Computed values

formula & space group & method & result & expt. \\
\hline
Hg2SO4 & No. 13 & PBEsol & lattice constant b 4.512 angstrom; lattice constant c 8.439 angstrom; unit-cell angle β 92.49 ° & a = 6.277, b = 4.429, c = 8.36 Å (single crystal, 295 K, single-crystal X-ray diffraction, on the paper's own axes) \\
InBr3 & C2/m & r2SCAN & lattice constant b 11.791 angstrom; lattice constant c 6.943 angstrom; unit-cell angle β 108.40 ° & a = 6.646, b = 11.641, c = 6.633 Å (diffraction, on the paper's own axes) \\
NaB15 & No. 74 & r2SCAN & lattice constant b 10.269 angstrom; lattice constant c 8.433 angstrom & a = 5.847, b = 10.298, c = 8.415 Å (diffraction, on the paper's own axes) \\
MnPS3 & No. 12 & r2SCAN & lattice constant b 10.504 angstrom; lattice constant c 7.030 angstrom; unit-cell angle β 106.47 ° & a = 6.077, b = 10.55, c = 6.805 Å (monoclinic layered, powder XRD, on the paper's own axes) \\
β-NaFeO2-type LiGaSe2 & - & PBE & lattice constant b 8.333 angstrom; lattice constant c 6.657 angstrom & a = 6.832, b = 8.237, c = 6.535 Å (diffraction, on the paper's own axes) \\
K2AgVS4 & No. 70 & r2SCAN & lattice constant b 13.048 angstrom; lattice constant c 22.348 angstrom & a = 5.807, b = 12.939, c = 22.296 Å (diffraction, on the paper's own axes) \\
karrooite (MgTi2O5) & Cmcm & PBEsol & lattice constant b 9.710 angstrom; lattice constant c 9.999 angstrom & a = 3.739, b = 9.719, c = 10.016 Å (powder XRD, on the paper's own axes) \\
C54-TiSi2 & - & PBEsol & lattice constant b 8.170 angstrom; lattice constant c 8.514 angstrom & a = 4.8, b = 8.268, c = 8.552 Å (diffraction, on the paper's own axes) \\
CsGdZnTe3 & Cmcm & r2SCAN & lattice constant b 17.080 angstrom; lattice constant c 11.810 angstrom & a = 4.416, b = 16.715, c = 11.699 Å (153 K, X-ray diffraction, on the paper's own axes) \\
CuP2 & No. 14 & PBE & lattice constant b 4.831 angstrom; lattice constant c 7.549 angstrom; unit-cell angle β 112.60 ° & a = 5.8, b = 4.806, c = 7.526 Å (X-ray diffraction, on the paper's own axes) \\
Pd2Ga & No. 62 & PBEsol & lattice constant b 4.045 angstrom; lattice constant c 7.778 angstrom & a = 5.483, b = 4.056, c = 7.786 Å (295 K, diffraction, on the paper's own axes) \\
Th2S3 & Pnma & PBE & lattice constant b 3.933 angstrom; lattice constant c 10.906 angstrom & a = 10.99, b = 3.96, c = 10.85 Å (diffraction, on the paper's own axes) \\
inverse spinel NiFe2O4 & Imma & PBEsol & lattice constant b 5.856 angstrom; lattice constant c 8.160 angstrom & - \\
Cd4P2I3 & No. 61 & PBEsol & lattice constant b 12.926 angstrom; lattice constant c 12.593 angstrom & a = 12.654, b = 12.89, c = 12.725 Å (diffraction, on the paper's own axes) \\
CaIrO3 & Cmcm & r2SCAN & lattice constant b 9.776 angstrom; lattice constant c 7.294 angstrom & a = 3.146, b = 9.864, c = 7.299 Å (powder X-ray diffraction, on the paper's own axes) \\
PbCrO4 & No. 14 & PBEsol & lattice constant b 7.418 angstrom; lattice constant c 8.680 angstrom; unit-cell angle β 126.84 ° & b = 7.41, c = 6.779 Å (monazite-type monoclinic, 300 K, P21/n setting, powder XRD, on the paper's own axes) \\
beta-RuP4 & P-1 & HSE06 & lattice constant b 7.138 angstrom; lattice constant c 7.503 angstrom; unit-cell angle β 90.38 °; angle between the a and b axes 100.39 ° & b = 7.145 Å (diffraction, on the paper's own axes) \\